DFT results

r²SCAN run on trigonal lanthanum aluminum silicide LaAlSi2 (P-3m1, no. 164), (10-11) face finished: vacuum work function = 3.6 eV
r2SCAN+rVV10 run on half-Heusler CaAuBi, (100) face finished: vacuum work function = 3.6 eV
r²SCAN run on hexagonal lanthanum aluminum silicide LaAlSi (P-6m2, no. 187), (11-22) face finished: vacuum work function = 3.5 eV
r2SCAN+rVV10 run on LaAu2 (Imma), (011) surface finished: vacuum work function = 3.3 eV
r²SCAN run on trigonal iridium platinum silicide IrPtSi3 (P-3m1, no. 164), (01-12) face finished: vacuum work function = 4.7 eV
r2SCAN+rVV10 run on tetragonal cesium hafnium antimonide CsHf3Sb2 (P4/mmm, no. 123), (001) face finished: vacuum work function = 1.9 eV
r2SCAN+rVV10 run on tetragonal thorium tin antimonide ThSnSb3 (P4/nmm, no. 129), (001) face finished: vacuum work function = 4.5 eV
r2SCAN+rVV10 run on tetragonal barium strontium antimonide BaSrSb (I4/mmm, no. 139), (112) face finished: vacuum work function = 2.7 eV
r2SCAN+rVV10 run on Ca4Rh3H12 (Im-3m), (100) surface finished: vacuum work function = 1.9 eV
r2SCAN+rVV10 run on CdI2-type nickel ditelluride, (0001) face, without spin polarization finished: vacuum work function = 4.7 eV [expt.: work function 4.5 eV (single crystal, (0001) face, 300 K, low-energy cutoff in two-photon photoemission)]
r²SCAN run on AcCuSi (P-6m2), (11-22) surface finished: vacuum work function = 3.2 eV
r²SCAN run on C11b tungsten disilicide, (103) face finished: vacuum work function = 4.5 eV [expt.: WSi2 (I4/mmm): work function 4.62 eV]
r²SCAN run on rhombohedral SrIrBe2 intermetallic (R-3m, no. 166), (10-17) face finished: vacuum work function = 2.9 eV
r²SCAN run on monoclinic Pt3Zn intermetallic (P2/m, no. 10), (001) face finished: vacuum work function = 5.6 eV
r²SCAN run on monoclinic AcThB2C2 (C2/m, no. 12), (11-2) face finished: vacuum work function = 2.4 eV
PBE run on tetragonal RhHg2 intermetallic (P4/mmm, no. 123), (111) face finished: vacuum work function = 4.4 eV
PBE run on cubic LaPd2In intermetallic (Fm-3m, no. 225), (111) face finished: vacuum work function = 3.9 eV
PBE run on purple plague (AuAl2) (Fm-3m), (331) surface finished: vacuum work function = 4.4 eV
PBE run on hcp Pb (P63/mmc), (10-11) surface finished: vacuum work function = 3.8 eV [expt.: Pb (Fm-3m): work function 3.97 eV (photoelectric)]
r²SCAN run on tetragonal LaPt2Sn2 intermetallic (P4/nmm, no. 129), (112) face finished: vacuum work function = 4.0 eV
r²SCAN run on AcInSi (P-6m2), (11-20) surface finished: vacuum work function = 3.5 eV
PBE run on tetragonal lanthanum tantalum nitride LaTaN2 (P4/nmm, no. 129), (001) face finished: vacuum work function = 3.2 eV
PBE run on SrAl2 (Imma), (011) surface finished: vacuum work function = 2.8 eV
PBE run on tetragonal BaYPb intermetallic (I4/mmm, no. 139), (001) face finished: vacuum work function = 2.1 eV